When Li₆MgO (R-3m) is calculated with r2SCAN+rVV10, from the Fermi surface, the mean plasma energy ħω_p is 4.17 eV.
We ran r2SCAN+rVV10 on Na3YBi2 (P-3m1) and found that its highest hole effective mass in any crystal direction is 1.06 m_0, its VB1–VB2 splitting at the VBM is 0.60 eV, its smallest vertical gap to the next band up among states near the conduction band edge is 0.52 eV, its minimum splitting between the top two valence bands near the VBM is 0.35 eV, its heavier-carrier mean m* is 0.56 m_0 and its electron vs. hole anisotropy contrast is 66.0.
We ran r2SCAN on MgHfIr2 (Fm-3m) and found that its theoretical electronic band gap is 0.00 eV.
We ran r2SCAN on Lu₂RhPd (Fm-3m) and found that its resistivity ρ at 300 K is 6.8 μΩ cm.
We ran r2SCAN, of the electrons alone, at long wavelengths on Ba₄PtS₃ (Pm-3m) and found that its refractive index n is 2.348 and its birefringence δ is 0.000.
We ran r2SCAN on ordered Hg₀.₅Cd₀.₅S (C2/c) and found that its high-frequency dielectric constant is 6.89.
We ran r2SCAN on Mo4C3 (P-6m2) and found that its magnetic moment is 0.00 μB per atom.
When CaLaBi (I4/mmm) is calculated with linear response in PBEsol, the electron-phonon coupling constant λ is 0.23.
When LaBeON (I2₁2₁2₁) is calculated with r2SCAN, the atomic volume is 12.0 Å3/atom.
We ran r2SCAN on CsNaHg₂P₂ (Ibam) and found that its theoretical electronic band gap is 1.28 eV.
We ran r2SCAN on LiBeSi (P-6m2) and found that its E_f is -0.05 eV per atom.
We ran r2SCAN on SbF₃ (Ama2) and found that its atomic volume is 16.4 Å3/atom. Experimentally, SbF3 (Ama2) has a volume of 16.76 Å³/atom (diffraction).